NbSi2Zr in Pmmm by PW91 (remark: doubtful: it includes the strain energy of another functional's geometry) → ΔHf -0.41 eV atom⁻¹
Pd2Si in I4/mmm by PET-OMat-S (machine-learned potential) (remark: doubtful) → ΔHf -0.64 eV atom⁻¹ [lab value: Pd2Si (P-62m): formation enthalpy -240.2 kJ/mol]
rhombohedral AlLaO3 in R-3c by optB88-vdW → V/N 11.2 Å3/atom [lab value: volume 10.85 Å³/atom (diffraction)]
O6PbSr2Zr in Fm-3m by PBEsol → V/N 14.6 Å3/atom
CCa2Si3 in R32, +2.4% uniaxial strain along [1-100] by PBE → V/N 18.1 Å3/atom
HfSi3V4 in I4/mcm by PET-OMAD-S (machine-learned potential) → compression modulus 171 GPa
Mg7ZnO8 in Cmmm, -0.75% uniaxial strain along [100] by LDA → electron band mass 0.36 mₑ
PNbS4 in I-4 by MACE-MPA-0 (machine-learned potential) → elastic tensor component C44 6.36 GPa, Poisson's ratio (Hill) 0.297, longitudinal acoustic velocity (polycrystalline average) 2.142 km/s, polycrystalline shear wave velocity 1.151 km/s, Debye temperature derived from elastic moduli 128.0 K
ordered InSb0.75P0.25 in P-43m by LDA → ΔHf -0.09 eV atom⁻¹
Bi2Sn3 in P-3m1 by r²SCAN (remark: doubtful) → mean density of states in a window of roughly ±0.2 eV centred on EF 0.421 states/eV per atom
ordered W0.5Mo0.5Te2 in Cm, at 4 GPa by PBE+D3(BJ) (remark: doubtful) → static dielectric constant ε0 20.7
OsP2 in Pnnm, on the lattice of OsAs2 by GW (G₀W₀@LDA) → theoretical direct band gap 0.788 eV